Simulation summary

- V2S3Se, sheet, on the lattice of Mo2S3Se: r²SCAN net spin moment 0.33 μB/atom
- Sm2ZnVO6 [P4/mmm, No. 123]: LAK net spin moment 1.10 μB/atom
- Ru2FeV [Fm-3m, No. 225]: r²SCAN net spin moment 1.17 μB/atom
- LaMnSi2 [Cmcm, No. 63], -1% (100) biaxial strain: SCAN net spin moment 0.50 μB/atom; vs experimental value: LaMnSi2 (Cmcm): net moment = 0.45 μB/atom (extrapolated to infinite field, at 4.2 K, by magnetic measurements, on a polycrystal)
- alpha-quartz-type FePO4, -1% (11-20) biaxial strain: PBE0 (remark: not the ground state) net spin moment 0.83 μB/atom
- MnS2O6 [P21/c]: r²SCAN net spin moment 0.00 μB/atom
- Ag2Cr3BiO8 [R-3m]: r²SCAN net spin moment 0.53 μB/atom
- Ba2RuNbO6 [P4/mmm, No. 123], ε_biax = +3% in the (110) plane, all other strains zero: LDA (VWN) net spin moment 0.07 μB/atom
- MnRuCo2Sn2 [P-3m1, No. 164], lattice parameters set to MnRuCo2Ge2 values: LDA net spin moment 0.83 μB/atom
- CaMnN2 [P63/mmc], spins alternating (0001) planes: LDA net spin moment 0.00 μB/atom
- MnNi3 [Pm-3m, No. 221], lattice parameters set to MnPt3 values: optB88-vdW net spin moment 1.41 μB/atom; vs experimental value: unstrained MnNi3 (Cu3Au(L1_2) type, ordered, Pm-3m): saturation moment per atom = 1.1 μB (extrapolated to 0 K, highest reported value)
- CoFe [Cmmm, No. 65], +4.5% axial strain along [100] at fixed cross-section: WC net spin moment 2.20 μB/atom; vs experimental value: unstrained Fe0.5Co0.5 (Pm-3m): saturation moment per atom = 2.42 μB (magnetization)
- Fe3Au3O8 [R32, No. 155], ε_biax = -3% in the (0001) plane, all other strains zero: GGA-PBE net spin moment 0.54 μB/atom
- ScFeCl6, 2D slab: rSCAN net spin moment 0.62 μB/atom
- Gd2Fe15Ga2C3 [R-3m, No. 166]: PBE+U net spin moment 0.72 μB/atom
- ordered Mg0.5Cd0.5CuO2 [Pm, No. 6], Pm configuration, 62% heteroatomic pairs: HSEsol net spin moment 0.25 μB/atom